DFT results

Fe$_2$(NH$_3$)$_2$S$_3$ (R32) | DFT-r2SCAN | cell volume per atom: 14.9 Å3/atom
Li$_3$Zn$_2$ScS$_5$ (P3m1) | DFT-r2SCAN | cell volume per atom: 17.7 Å3/atom
Co$_2$Sc$_3$F$_{15}$ (P2/m) | r²SCAN+U | cell volume per atom: 16.0 Å3/atom
FeOCl-type zirconium nitride iodide | vdW-DF3-opt2 | cell volume per atom: 24.1 Å3/atom
GaAlP2 (R3m) | r²SCANh | cell volume per atom: 20.3 Å3/atom
Ag$_2$Fe$_3$O$_2$F$_7$ (Ima2) | r²SCAN+U | cell volume per atom: 12.8 Å3/atom
Pa$_2$NTe$_2$ (P-3m1) | vdW-DF-cx | cell volume per atom: 24.7 Å3/atom
hafnium tritelluride (HfTe$_3$) (P2$_1$/m) | r²SCAN+rVV10 | cell volume per atom: 29.1 Å3/atom
La$_3$MnGaSe$_7$ (P6$_3$) | DFT-r2SCAN | cell volume per atom: 26.1 Å3/atom; vs experiment: volume = 25.68 Å³/atom (293 K, diffraction)
Pt$_3$Hg$_2$Zn (P4/mmm), spin polarization neglected | DFT-r2SCAN | cell volume per atom: 16.4 Å3/atom
LaBe$_2$Si$_2$ (I4/mmm) | DFT-r2SCAN | cell volume per atom: 16.1 Å3/atom
Zr$_2$PbB$_2$ (P-6m2) | DFT-r2SCAN | cell volume per atom: 15.6 Å3/atom
strontium nitride hydride (Sr$_2$NH) (R-3m) | r²SCAN+rVV10 | cell volume per atom: 19.5 Å3/atom
Ta$_{12}$Mo$_2$Ni$_5$ (F222) | DFT-r2SCAN | cell volume per atom: 15.9 Å3/atom
TlTe$_3$ (P4/mbm) | r²SCAN+rVV10 | cell volume per atom: 32.4 Å3/atom
NaLaTi2O6 (Pmma) | DFT-PBE | cell volume per atom: 11.8 Å3/atom
silver iron sulfide (AgFeS$_2$) (P1) | DFT-r2SCAN | cell volume per atom: 20.8 Å3/atom; vs experiment: AgFeS2 (I-42d): volume = 20.04 Å³/atom (diffraction)
Be$_{10}$Mn$_3$O$_{16}$ (P2/m) | r²SCAN+U | cell volume per atom: 7.7 Å3/atom
Ca2MgWO6 (P21/c) | DFT-r2SCAN | cell volume per atom: 11.6 Å3/atom; vs experiment: volume = 11.60 Å³/atom (293 K, diffraction)
MgGe(OH)$_6$ (P1) | r²SCAN+U+rVV10 | cell volume per atom: 7.2 Å3/atom
TiMnFe$_2$Sb$_2$ (Pmm2) | DFT-PBE | cell volume per atom: 17.5 Å3/atom
SrZn$_2$N$_2$ (P-3m1) | r²SCAN+rVV10 | cell volume per atom: 13.3 Å3/atom
Ca2TiO4 (Fd-3m) | r²SCANh | cell volume per atom: 13.3 Å3/atom
HoVRu$_5$Ge$_2$ (P4/mmm) | DFT-PBE | cell volume per atom: 15.8 Å3/atom